First-principles data

Co6BGe2 (P-62m), neutral B-on-Ge antisite, 27-atom cell, from the pure elements / DFT-PBEsol / defect formation energy 0.52 eV
tetragonal ScPd7Ga2 (I4/mmm), (100) face, 6.0 Å thick film / DFT-HSE06 / electronic DOS in a window of about ±0.2 eV centered on the Fermi energy 0.285 states/eV per atom
orthorhombic AgInTe2 (Pna2_1) / EV93 / theoretical bandgap 0.72 eV [measured: AgInTe2 (I-42d): band gap = 0.96 eV]
monoclinic RuP4, (010) face, 11.6 Å thick film / DFT-HSE06 / mean nearest-neighbor separation 2.220 Å / height difference between the highest and lowest nuclei in the film 11.20 Å / minimum nearest-neighbour distance 2.160 Å